ZrGe2O6 in Pbcn, orthorhombic
functional: hybrid DFT (HSE06)
theoretical band gap Eg: 4.82 eV

Ga2S3 in R-3c
functional: hybrid DFT (HSE06)
theoretical band gap Eg: 1.62 eV
measured: Ga2S3 (α): band gap = 3.42 eV (77 K, transmission and reflectivity)

chalcopyrite AgAlTe2
functional: HSE06+D3
theoretical band gap Eg: 2.31 eV
measured: band gap = 2.3 eV

CuCdGaS3 in Cm, monoclinic
functional: hybrid DFT (HSE06)
theoretical band gap Eg: 1.42 eV

CoPt3O6 in Cmmm, orthorhombic
functional: r²SCAN+U+rVV10
theoretical band gap Eg: 0.54 eV

TlHP2O7 in P21/c, monoclinic
functional: r²SCAN+rVV10
theoretical band gap Eg: 3.08 eV

zinc blende ZnO
functional: DD-RSH-CAM with spin-orbit coupling
theoretical band gap Eg: 3.69 eV
measured: band gap = 3.27 eV (zinc blende)

K2NiF4-type Ba2SnO4
functional: DFT (r2SCAN)
theoretical band gap Eg: 3.38 eV

Ba2(O2)F2 in C2/m, monoclinic
functional: hybrid DFT (HSE06)
theoretical band gap Eg: 5.03 eV

Sc8OsV7O32 in C2, monoclinic
functional: hybrid DFT (HSE06)
theoretical band gap Eg: 2.08 eV

TlYTe4 in P4/nbm, tetragonal
functional: hybrid DFT (HSE06)
theoretical band gap Eg: 0.52 eV

Sc(OH)3 in R-3, rhombohedral
functional: hybrid DFT (HSE06)
theoretical band gap Eg: 7.16 eV

Cs3In2I7 in I4/mmm
functional: r²SCANh
theoretical band gap Eg: 0.00 eV

Mg2ScSbO6 in R3, rhombohedral
functional: evGW0
theoretical band gap Eg: 6.85 eV

B1 CaTe
functional: hybrid DFT (HSE06)
theoretical band gap Eg: 2.34 eV
measured: optical gap = 4.1 eV

scheelite-type BaWO4 in I41/a
functional: hybrid DFT (HSE06)
theoretical band gap Eg: 6.30 eV

Sr2ZnTeO6 in C2/m, monoclinic
functional: hybrid DFT (HSE06)
theoretical band gap Eg: 3.54 eV
measured: band gap = 4.14 eV (powder, 298 K, diffuse reflectance)

beta-HgB4O7
functional: hybrid DFT (HSE06)
theoretical band gap Eg: 3.57 eV

Ti3GaC4 in Pm-3m, cubic
functional: DFT (r2SCAN)
theoretical band gap Eg: 0.00 eV

lithiowodginite (LiTa3O8)
functional: DD-RSH-CAM with spin-orbit coupling
theoretical band gap Eg: 6.07 eV

LiSr2O2Cl in R-3m, rhombohedral
functional: hybrid DFT (HSE06)
theoretical band gap Eg: 4.47 eV

Na2ReO3 in P21/m, monoclinic
functional: hybrid DFT (HSE06)
theoretical band gap Eg: 2.83 eV

Ca7MgPt24O48 in Cmmm, orthorhombic
functional: DFT (r2SCAN)
theoretical band gap Eg: 0.34 eV

Pt6ZnSb in Fm-3m, cubic
functional: DFT (PBEsol)
theoretical band gap Eg: 0.00 eV

ZnIn2TeS3 in P2/m
functional: hybrid DFT (HSE06)
theoretical band gap Eg: 1.65 eV

Cu2BeSiTe4 in I-4, tetragonal
functional: HSE06 with spin-orbit coupling
theoretical band gap Eg: 1.15 eV

BiIn31Se32S16 in Cm
functional: HSEsol
theoretical band gap Eg: 2.11 eV

CuPt-ordered Ga0.5Al0.5As
functional: HSE06 with spin-orbit coupling
theoretical band gap Eg: 1.60 eV

MnTaO4 in P-1, triclinic
functional: hybrid DFT (HSE06)
theoretical band gap Eg: 2.99 eV

Zn(IO3)(OH) in Cc, monoclinic
functional: DD-r²SCANH with spin-orbit coupling
theoretical band gap Eg: 6.32 eV

MgB4 in Pnma, orthorhombic
functional: hybrid DFT (HSE06)
theoretical band gap Eg: 0.67 eV

Cr3TeI7 in P3m1, trigonal
functional: hybrid DFT (HSE06)
theoretical band gap Eg: 1.32 eV